Simulation summary

## (001) rutile-type VF$_{2}$ surface, 8.2 Å film
HSE06 results
total magnetic moment per atom: 1.00 μB/atom

## SnZnAsP [Cc], neutral interstitial O (O$_{\mathrm{i}}$), 32-atom cell, from the pure elements
r2SCAN+D3(BJ)-ATM results
remark: doubtful: it includes the strain energy of another functional's geometry
energy of formation: -1.50 eV

## Rb2PtCl4 [P4/mmm], Au substituting for Pt, 1 in 4
HSEsol results
remark: doubtful
theoretical maximum gap around the Fermi energy: 1.641 eV

## (100) Ni$_{2}$YB$_{2}$C surface [I4/mmm], 7.0 Å film
PBE results
work function φ: 3.80 eV

## Hf$_{2}$AgLaO$_{6}$ [Pmn2$_{1}$], neutral vacant Ag site (Va$_{\mathrm{Ag}}$), 40-atom cell
PBE results
total magnetic moment per cell: 1 Bohr magnetons
highest spin magnetic moment among all atomic sites: 0.138 Bohr magnetons

## YAg [Pm$\bar{3}$m]
r2SCAN results
average volume per atom: 23.9 Å^3/atom
expt.: volume 23.70 Å³/atom (diffraction)

## (010) SnPb$_{2}$Se$_{2}$Te surface [Imm2], 12.4 Å film
PET-MAD-S 1.6 (machine-learned potential) results
γ$_{surf}$: 0.11 J m⁻²

## Zn$_{4}$CdO$_{5}$ [Cm]
PBE results
average volume per atom: 13.1 Å^3/atom

## NiPtHf$_{2}$Ge$_{2}$ [R3m]
PBE results
remark: doubtful: it includes the strain energy of another functional's geometry
ΔE$_{f}$: -0.83 eV atom⁻¹

## (101) L10 FeNi surface [P4/mmm], 10.3 Å film
PBE results
work function φ: 4.86 eV

## InAs, slab cut parallel to the (110) plane, about 9 Å thick, with P for the outermost As
PBE+D3(BJ) results
E$_{vac}$ − E$_{CBM}$: 4.16 eV

## (001) orthorhombic NiSi surface [Pnma], 5.6 Å film
vdW-DF-C09 results
remark: doubtful: it includes the strain energy of another functional's geometry
γ$_{surf}$: 2.39 J m⁻²